r2SCAN gives B₂O₃ in Cc, #9 a bulk elastic modulus of 189 GPa. In the lab, B2O3 (Cmc21) shows a bulk modulus of 169.9 GPa (XRD equation of state). r2SCAN gives Ba₄KB₃N₆ in Im3̄m, #229 a bulk elastic modulus of 67 GPa. r2SCAN+U+rVV10 gives VNa₂I₄ in I4₁/amd, #141 a bulk elastic modulus of 18 GPa. r2SCAN+U predicts that LiCuMg3Ni3O8 in R-3m has a bulk elastic modulus of 178 GPa. r2SCAN predicts that GaMg₃N₃ in Cc, #9 has a bulk elastic modulus of 125 GPa. r2SCAN predicts that Fe₂Ba₂O₅ in P1, #1 has a bulk elastic modulus of 91 GPa. r2SCAN gives BaCsAs in F4̄3m, #216 a bulk elastic modulus of 20 GPa. r2SCAN predicts that Nb₂SiO₄ in Fd3̄m, #227 has a bulk elastic modulus of 232 GPa. r2SCAN predicts that Ir₂Ni₃BaO₁₂ in P3̄, #147 has a bulk elastic modulus of 128 GPa. r2SCAN predicts that Sn₄Pd₃Fe₂Ti₃Hf in P4₂mc, #105 has a bulk elastic modulus of 126 GPa. r2SCAN predicts that ZrO2 in I4/m has a bulk elastic modulus of 113 GPa. Experiment gives ZrO2 (ZrO2 type, 7-coordinated, P21/c) a bulk modulus of 210 GPa. r2SCAN gives Cr₂TiHfGe₂ in P6̄2m, #189 a bulk elastic modulus of 127 GPa.